Simulation summary

* TiGeSi(001) surface in C2/c, 6.5 Å thick: r²SCAN work function 3.94 eV
* 2H-tantalum disulfide, sheet, 2 ML: MS2 work function 6.10 eV [experiment: TaS2 (P63/mmc): work function = 5.6 eV]
* CoNi2(0001) surface in P-3m1, 18.0 Å thick: DFT-LDA work function 5.28 eV
* half-Heusler yttrium platinum antimonide(110) surface, 11.5 Å thick: GGA-PBEsol work function 3.68 eV
* Lu (lutetium) in P6_3/mmc, (0001) face, 21.9 Å thick: r²SCAN work function 3.47 eV [experiment: Lu (P63/mmc): work function = 3.3 eV (experimental value quoted from Michaelson's 1977 compilation)]
* rock-salt YbS in Fm-3m, (001) surface, 14.1 Å film: GGA-PBE work function 2.64 eV
* PdNiGe(100) surface in P4/nmm, 3.6 Å thick: GGA-PBE work function 4.64 eV
* Rh2CoNi2Al5 in C2/m, (100) surface, 5.9 Å film: PW91 work function 3.98 eV
* Y2PtZn(110) surface in P4/mmm, 12.6 Å thick: DFT-LDA work function 3.67 eV
* ordered Hf0.5Zr0.5SeTe, sheet: GGA-PBE work function 4.88 eV
* HfNbCN(110) surface in P4/mmm, 9.0 Å thick: GGA-PBE work function 3.01 eV
* Co3Cu3Al2(10-10) surface in R-3m, 5.8 Å thick: GGA-PBEsol work function 4.53 eV
* TiPtSe2Te2, Bi dopant on a Te site (BiTe) (next to 3 Ti) in a sheet, site fraction 1/8: r²SCAN (remark: doubtful) work function 5.24 eV
* NiAl6(11-20) surface in R-3m, 5.6 Å thick: DFT-LDA work function 4.26 eV
* CoPt in C2/m, (001) surface, 17.7 Å film: GGA-PBEsol work function 5.32 eV
* Co2HfSi2(100) surface in I4/mmm, 7.4 Å thick: GGA-PBEsol work function 4.66 eV
* Ni9Al2Ge(0001) surface in P-3m1, 18.3 Å thick: GGA-PBEsol work function 4.95 eV
* 4H-niobium diselenide, sheet, thickness 1 layer: LDA+SOC work function 5.82 eV [experiment: NbSe2 (P63/mmc): work function = 5.9 eV]
* TiVGe2(100) surface in Imm2, 9.5 Å thick: GGA-PBEsol work function 4.02 eV
* L10 AuCu in P4/mmm, (110) surface, 12.0 Å film: GGA-PBE work function 4.73 eV
* PdSi (palladium monosilicide) in P2_13, (001) face, 9.7 Å thick: r²SCAN work function 4.66 eV
* Ni2CuAl3(010) surface in Cmmm, 6.1 Å thick: GGA-PBEsol work function 4.71 eV
* TiNbO4(100) surface in I-4m2, 5.9 Å thick: GGA-PBEsol work function 3.55 eV
* PdNiSi2(010) surface in Pmc2_1, 11.9 Å thick: GGA-PBE work function 4.29 eV